crystal  symmetry  system  method  remark  result  measured
CaGa4O7  C2/c  -  r²SCAN  -  unit cell dimension a 13.11 Å; unit cell dimension b 9.120 Å; c lattice constant 5.617 Å; conventional unit cell angle β 104.8 degrees  -
KGdPdO3  C2/m  -  PBEsol  -  unit cell dimension a 12.93 Å; unit cell dimension b 3.879 Å; c lattice constant 7.320 Å  a = 13.021, b = 3.91, c = 7.321 Å (294 K, X-ray diffraction, on the paper's own axes)
Ba2MgSbO6  Fm-3m  Si substituting for Sb, 1 in 4  r²SCAN  -  unit cell dimension a 8.134 Å; average distance from the impurity site to the 6 nearest atoms 1.787 Å; volume change per atom -2.196 %  -
Pd6Au5Ag  P2/m  -  r²SCAN  -  unit cell dimension a 4.897 Å; unit cell dimension b 5.695 Å; c lattice constant 6.940 Å; ρ 14.85 g cm⁻³; average nearest-neighbour interatomic distance 2.828 Å; conventional unit cell angle β 90.19 degrees  -
Sr2AlNbO6 (strontium aluminum niobate)  I4/m  Cl on the O site (ClO) (site 1 of 2), 1/24 substitution  PBEsol  -  unit cell dimension a 5.477 Å; c lattice constant 8.054 Å; average distance from the impurity site to the 2 nearest atoms 2.322 Å; volume change per atom 3.261 %  -
Ti3Cu2O  P4132  Ni on the Cu site (NiCu), 1/8 substitution  r²SCAN  -  unit cell dimension a 6.681 Å; average distance from the impurity site to the 12 nearest atoms 2.687 Å; volume change per atom -0.417 %  -
Sc12CuIn3  P4/mmm  Cd substituting for In (site 1 of 2), 1 in 6  PBEsol  -  unit cell dimension a 4.439 Å; c lattice constant 17.50 Å; average distance from the impurity site to the 12 nearest atoms 3.145 Å; volume change per atom -0.139 %  -
BeCd3S2Te2  R3m  -  r²SCAN  -  unit cell dimension a 4.230 Å; c lattice constant 41.78 Å  -
ZrSnS2Te2  P3m1  -  r2SCAN+D3(BJ)  -  unit cell dimension a 3.836 Å; c lattice constant 25.63 Å  -
GeSb2Te4  R3m  Zn substituting for Ge, 1 in 4  r2SCAN+rVV10  -  unit cell dimension a 4.224 Å; c lattice constant 42.93 Å; average distance from the impurity site to the 3 nearest atoms 2.604 Å; volume change per atom 0.181 %  -
Ge5Si  C2/m  P on the Si site (PSi), 1/6 substitution  r²SCAN  -  unit cell dimension a 13.22 Å; unit cell dimension b 3.992 Å; c lattice constant 11.28 Å; average distance from the impurity site to the 4 nearest atoms 2.430 Å; volume change per atom 0.723 %  -
elpasolite Rb2KNiF6  -  Ba on the Rb site (BaRb), 1/8 substitution  r²SCAN  doubtful: the cells may be in different spin or electronic states, so their differences needn't come from the stated change  unit cell dimension a 8.762 Å; average distance from the impurity site to the 12 nearest atoms 2.920 Å; volume change per atom 1.617 %  -
InVCGe  -  sheet  r²SCAN  -  unit cell dimension a 2.963 Å; average nearest-neighbour interatomic distance 2.315 Å; thickness between the outermost atoms 4.958 Å; In–neighbour distance averaged over the 9 closest atoms 2.966 Å  -
ordered Zr0.5Ti0.5Se2  P2/m  -  r2SCAN+D3(BJ)  -  unit cell dimension a 6.091 Å; unit cell dimension b 3.669 Å; c lattice constant 6.361 Å  -
Sr3NbAl2O9  P-3m1  La on the Sr site (LaSr) (site 2 of 2), doped with 11.1% lanthanum  r²SCAN  -  unit cell dimension a 5.456 Å; c lattice constant 6.714 Å; average distance from the impurity site to the 12 nearest atoms 2.698 Å; volume change per atom -0.019 %  -
LuRhSn  P-62m  -  r²SCAN  -  unit cell dimension a 7.539 Å; c lattice constant 3.661 Å; ρ 10.96 g cm⁻³; average nearest-neighbour interatomic distance 2.811 Å; minimum atomic pair distance r_min 2.721 Å  a = 7.529, c = 3.646 Å (Fe2P type, X-ray diffraction)
ordered Sr0.5Ca0.5CrO4  I-4m2  -  HSE06  -  unit cell dimension a 7.423 Å; c lattice constant 6.386 Å; ρ 3.395 g cm⁻³; average nearest-neighbour interatomic distance 1.771 Å; minimum atomic pair distance r_min 1.624 Å  -
CdHg2SeTe2  Cmc21  -  r²SCAN  -  unit cell dimension a 13.63 Å; unit cell dimension b 7.857 Å; c lattice constant 7.454 Å; ρ 7.055 g cm⁻³; average nearest-neighbour interatomic distance 2.730 Å; minimum atomic pair distance r_min 2.660 Å  -
β-arsenic tritelluride  -  Y on the Te site (YTe) (3-fold site), 1/21 substitution  r2SCAN+D3(BJ)  -  unit cell dimension a 4.061 Å; average distance from the impurity site to the 3 nearest atoms 3.023 Å; volume change per atom 1.133 %  -
half-Heusler MgNiSb  -  Cd on the Mg site (CdMg), 1/8 substitution  r²SCAN  -  unit cell dimension a 6.049 Å; average distance from the impurity site to the 4 nearest atoms 2.631 Å; volume change per atom 0.772 %  -
Cs2Hg3I8  P1  Tl on the Cs site (TlCs), 1/4 substitution  r²SCAN  -  unit cell dimension a 7.465 Å; unit cell dimension b 7.901 Å; c lattice constant 11.58 Å; average distance from the impurity site to the 8 nearest atoms 3.791 Å; volume change per atom -1.949 %  -
Cs2PdF4  P4/mmm  -  r²SCAN  -  unit cell dimension a 6.564 Å; c lattice constant 3.978 Å  -
zinc-blende InAs  F-43m  Si substituting for As, 1 in 16  r²SCAN  -  unit cell dimension a 6.102 Å; average distance from the impurity site to the 4 nearest atoms 2.569 Å; volume change per atom -0.237 %  -
KNaPdAs2  Cmcm  -  HSE06  -  unit cell dimension a 6.530 Å; unit cell dimension b 12.72 Å; c lattice constant 6.007 Å; ρ 4.238 g cm⁻³; average nearest-neighbour interatomic distance 2.758 Å; Pd–neighbour distance averaged over the 4 closest atoms 2.496 Å  -
LiLuNiGe  F-43m  Mg substituting for Li, 1 in 8  r²SCAN  -  unit cell dimension a 6.198 Å; average distance from the impurity site to the 8 nearest atoms 2.741 Å; volume change per atom 1.537 %  -
Ir3Cu  P4/mmm  -  r²SCAN  -  unit cell dimension a 2.719 Å; c lattice constant 7.365 Å  -
ordered Cd0.625Zn0.375Se0.75Te0.25  R3m  -  HSE06  -  unit cell dimension a 4.291 Å; c lattice constant 84.97 Å  -
GaAl5N5P  R3  -  r²SCAN  -  unit cell dimension a 5.616 Å; c lattice constant 15.72 Å  -
NiRh2S4  I41/amd  Bi on the Ni site (BiNi), 1/4 substitution  PBEsol  -  unit cell dimension a 6.897 Å; c lattice constant 9.863 Å; average distance from the impurity site to the 4 nearest atoms 2.589 Å; volume change per atom 6.786 %  -
β′-MoO3  P21/c  Ir substituting for Mo (site 1 of 2), 1 in 8  r²SCAN  -  unit cell dimension a 7.320 Å; unit cell dimension b 7.419 Å; c lattice constant 10.46 Å; average distance from the impurity site to the 4 nearest atoms 1.867 Å; volume change per atom -2.988 %  -
Sc2GeTe  R-3m  As on the Te site (AsTe), 1/7 substitution  r²SCAN  -  unit cell dimension a 3.994 Å; c lattice constant 19.97 Å; average distance from the impurity site to the 6 nearest atoms 2.825 Å; volume change per atom -1.730 %  -
ordered Hf0.5Zr0.5Ta2  F-43m  -  r²SCAN  -  unit cell dimension a 7.833 Å  -